{"formula": "wolframite-type MgMoO4", "measured": "MgMoO4 (C2/m): band gap 4.97 eV (single crystal, optical absorption edge)", "xc": "MGGAC", "theoretical widest band gap in the vicinity of the Fermi level [eV]": 3.177, "theoretical energy gap between occupied and unoccupied states [eV]": 3.177}
{"formula": "Mg2SnSiP4", "sg": "I-4", "xc": "HSE06", "theoretical widest band gap in the vicinity of the Fermi level [eV]": 2.330, "theoretical energy gap between occupied and unoccupied states [eV]": 2.330}
{"formula": "Sr2CoZnO2Se2", "sg": "Cm", "case": "neutral Se vacancy (next to 3 Co), 32-atom cell", "xc": "r²SCAN", "remark": "doubtful: the cell, or its vacuum, may be too small for this result", "theoretical widest band gap in the vicinity of the Fermi level [eV]": 0.527, "theoretical energy gap between occupied and unoccupied states [eV]": 0.527}
{"formula": "Hf2SnGeO8", "sg": "Pmmm", "case": "point defect V_O^0 (site 1 of 6), 24-atom host supercell", "xc": "HSE06@PBE", "theoretical widest band gap in the vicinity of the Fermi level [eV]": 3.087, "theoretical energy gap between occupied and unoccupied states [eV]": 3.087}
{"formula": "Ag3NO3Se", "sg": "R3c", "case": "Sn substituting for Se, 1 in 4", "xc": "HSE06", "theoretical widest band gap in the vicinity of the Fermi level [eV]": 0.892, "theoretical energy gap between occupied and unoccupied states [eV]": 0.323, "total spin moment ms of the cell [μB]": 2, "largest atomic spin magnetic moment [μB]": 0.312}
{"formula": "CdHgZn4S6 (cadmium mercury zinc sulfide)", "sg": "P3m1", "case": "point defect H_i^0, 36-atom host supercell", "xc": "HSE06", "theoretical widest band gap in the vicinity of the Fermi level [eV]": 1.312, "theoretical energy gap between occupied and unoccupied states [eV]": 0.000}
{"formula": "chalcopyrite CuBS2", "case": "point defect Pb_Cu, 1-in-8 replacement", "measured": "undoped CuBS2 (I-42d): band gap 3.61 eV (powder, UV-Vis diffuse reflectance)", "xc": "TM", "theoretical widest band gap in the vicinity of the Fermi level [eV]": 0.594, "theoretical energy gap between occupied and unoccupied states [eV]": 0.000}
{"formula": "BPSe4", "sg": "P222", "xc": "HSE06+D3", "theoretical widest band gap in the vicinity of the Fermi level [eV]": 2.510, "theoretical energy gap between occupied and unoccupied states [eV]": 2.510}
{"formula": "KYRuH6 (potassium yttrium ruthenium hydride)", "sg": "F-43m", "case": "point defect O_i^0, 36-atom host supercell", "xc": "evGW0@r2SCAN", "theoretical widest band gap in the vicinity of the Fermi level [eV]": 3.502, "theoretical energy gap between occupied and unoccupied states [eV]": 3.502}
{"formula": "orthorhombic CaHfO3", "sg": "Pnma", "case": "point defect V_Hf^0, 40-atom host supercell", "xc": "r2SCAN+D3(BJ)-ATM", "theoretical widest band gap in the vicinity of the Fermi level [eV]": 3.973, "theoretical energy gap between occupied and unoccupied states [eV]": 0.000}
{"formula": "Cs2Li3GaO4 (cesium lithium gallium oxide)", "sg": "Ibam", "case": "point defect Ni_Li (site 2 of 2), 1-in-12 replacement", "xc": "HSE06", "theoretical widest band gap in the vicinity of the Fermi level [eV]": 2.708, "theoretical energy gap between occupied and unoccupied states [eV]": 2.708, "total spin moment ms of the cell [μB]": 1, "largest atomic spin magnetic moment [μB]": 0.948}
{"formula": "alpha-cristobalite GeO2", "sg": "P41212", "measured": "GeO2 (rutile, P42/mnm): band gap 4.68 eV", "xc": "HSE06", "theoretical widest band gap in the vicinity of the Fermi level [eV]": 5.498, "theoretical energy gap between occupied and unoccupied states [eV]": 5.498}
{"formula": "Mo2SSe2Te", "case": "As substituting for Se (site 2 of 2) in a sheet, 1 in 12", "xc": "r²SCAN", "theoretical widest band gap in the vicinity of the Fermi level [eV]": 1.343, "theoretical energy gap between occupied and unoccupied states [eV]": 0.000}
{"formula": "Y2VPO8", "sg": "I-4m2", "case": "point defect Ge_P, 1-in-4 replacement", "xc": "HSE06", "theoretical widest band gap in the vicinity of the Fermi level [eV]": 4.139, "theoretical energy gap between occupied and unoccupied states [eV]": 0.591, "total spin moment ms of the cell [μB]": 1, "largest atomic spin magnetic moment [μB]": 0.203}
{"formula": "In5Al2As4Sb3", "sg": "Cm", "xc": "HSE06", "theoretical widest band gap in the vicinity of the Fermi level [eV]": 0.454, "theoretical energy gap between occupied and unoccupied states [eV]": 0.454}
{"formula": "Cd4SeTe3", "sg": "Pm", "case": "neutral Cd-on-Te antisite (site 3 of 6), 32-atom cell", "xc": "r2SCAN+D3(BJ)", "theoretical widest band gap in the vicinity of the Fermi level [eV]": 0.667, "theoretical energy gap between occupied and unoccupied states [eV]": 0.000}
{"formula": "YSc2GaN4 (yttrium scandium gallium nitride)", "sg": "Pm", "case": "point defect Y_Ga^0, 32-atom host supercell", "xc": "HSE06", "theoretical widest band gap in the vicinity of the Fermi level [eV]": 2.832, "theoretical energy gap between occupied and unoccupied states [eV]": 2.832}
{"formula": "PbCd5S2Se4", "sg": "Cm", "case": "neutral Cd vacancy (site 2 of 5), 36-atom cell", "xc": "DD-r2SCANH", "theoretical widest band gap in the vicinity of the Fermi level [eV]": 2.155, "theoretical energy gap between occupied and unoccupied states [eV]": 2.155}
{"formula": "KNbO3 (potassium niobium oxide)", "sg": "Amm2", "case": "point defect Ga_Nb, 1-in-6 replacement", "xc": "HSE06", "theoretical widest band gap in the vicinity of the Fermi level [eV]": 2.742, "theoretical energy gap between occupied and unoccupied states [eV]": 0.389, "total spin moment ms of the cell [μB]": 2, "largest atomic spin magnetic moment [μB]": 0.466}
{"formula": "ScAlO3 perovskite", "sg": "Pnma", "case": "C substituting for O (site 1 of 2), 4.17% C", "xc": "HSE06", "theoretical widest band gap in the vicinity of the Fermi level [eV]": 2.156, "theoretical energy gap between occupied and unoccupied states [eV]": 2.156, "total spin moment ms of the cell [μB]": 2, "largest atomic spin magnetic moment [μB]": 1.051}
{"formula": "HfSi2O6", "sg": "C2/c", "case": "neutral Si-on-Hf antisite, 36-atom cell", "xc": "DSH+SOC", "theoretical widest band gap in the vicinity of the Fermi level [eV]": 9.086, "theoretical energy gap between occupied and unoccupied states [eV]": 9.086}
{"formula": "W2S2SeTe", "sg": "P3m1", "case": "point defect I_Te (site 2 of 2), 1-in-6 replacement", "xc": "HSE06", "remark": "doubtful", "theoretical widest band gap in the vicinity of the Fermi level [eV]": 0.486, "total spin moment ms of the cell [μB]": 1}
{"formula": "In8PAs7", "sg": "Cm", "case": "Fe substituting for In (site 5 of 8), 1 in 16", "xc": "r2SCANh", "theoretical widest band gap in the vicinity of the Fermi level [eV]": 0.643, "theoretical energy gap between occupied and unoccupied states [eV]": 0.643, "total spin moment ms of the cell [μB]": 5, "largest atomic spin magnetic moment [μB]": 3.798}
{"formula": "CsKAgSb (cesium potassium silver antimonide)", "sg": "P21/m", "case": "point defect Ag_K^0, 32-atom host supercell", "xc": "LDA", "theoretical widest band gap in the vicinity of the Fermi level [eV]": 0.771, "theoretical energy gap between occupied and unoccupied states [eV]": 0.771}